Computed values

When LaCoP [I41md, no. 109] (ε_biax = +0.8% in the (001) plane) is calculated with LDA, the average volume per atom is 18 Å³ per atom.
We ran PBEsol on NiIn2 [Fm-3m, no. 225] (cell parameters taken from PdIn2) and found that its net spin moment is 0.0 Bohr magnetons per atom.
When Sr2AuAs [R3m, no. 160] is calculated with PET-MAD-S 1.6 (machine-learned potential), the bulk modulus B is 35 GPa.
We ran SOGGA11 on NbPt2 [Immm, no. 71] (ε_biax = +0.8% in the (001) plane) and found that its average volume per atom is 16 Å³ per atom. Experiment gives unstrained NbPt2 (Immm) a volume of 15.60 Å³/atom (diffraction).
When K3Hf2ZrTe6 [Cm] is calculated with HSE06, the average volume per atom is 31 Å³ per atom.
When Co3Si [P63/mmc, no. 194] (uniaxially strained by -1.2% along [0001]) is calculated with rVV10, the near-Fermi-level density of states (DOS, window half-width ≈ 0.2 eV) is 1.168 states/eV per atom, the E_strained − E_unstrained is 2.092 meV/atom and the tension-positive uniaxial stress is -5.014 GPa.
When Cs2Li2SeTe [P4mm, no. 99] is calculated with HLE17, the calculated Eg^dir is 3.228 eV.
When fluorite-type BaBr2 [Fm-3m] is calculated with vdW-DF, the average volume per atom is 39 Å³ per atom. When BaBr2 (Pnma) is measured, the volume is 33.90 Å³/atom (diffraction).
When CaCd2Zn2Te5 [R3m, no. 160] (uniaxially strained by -1.5% along [0001]) is calculated with HSE06, the mean transverse strain ε_trans is 0.462 %.
When Sn5SiN8 [Pm, no. 6] is calculated with MVS (remark: doubtful), the directional harmonic mean hole mass ⟨1/mh*⟩⁻¹ is 1.618 mₑ.
We ran MACE-MPA-0 (machine-learned potential) on SrAlAuS3 [Cmcm, no. 63] and found that its average volume per atom is 22 Å³ per atom.
When CsTlIn2I4 [P2/m, no. 10] is calculated with SevenNet-l3i5 (machine-learned potential), the G_Hill is 2.69 GPa, the polycrystalline Young's modulus (Hill) is 7.48 GPa, the isotropic Poisson ratio (VRH) is 0.389, the polycrystalline longitudinal sound velocity is 1.787 km s⁻¹, the shear sound speed (polycrystalline) is 0.760 km s⁻¹ and the elastic-constant Debye temperature TD is 70.46 K.
We ran PBEsol+DMFT on Li2RhO2F [P-3m1, no. 164] and found that its largest long-lived d-shell local moment in the paramagnetic state is 0.026 μB and its highest instantaneous on-site magnetic moment of the d electrons is 0.981 μB.
We ran r2SCAN+D3(BJ) on RbKZnO2 [I4mm, no. 107] and found that its average volume per atom is 21 Å³ per atom.
When Ga3PAsSb [C2221, no. 20] is calculated with r2SCAN, the ΔHf is -0.4 eV/atom.
We ran rigid-ion Morse (force field) on MgAl2O4 [Cmcm] (-0.5% uniaxial strain along [001]) and found that its average volume per atom is 8 Å³ per atom. Measurements on unstrained MgAl2O4 (Fd-3m) find a volume of 9.87 Å³/atom (diffraction).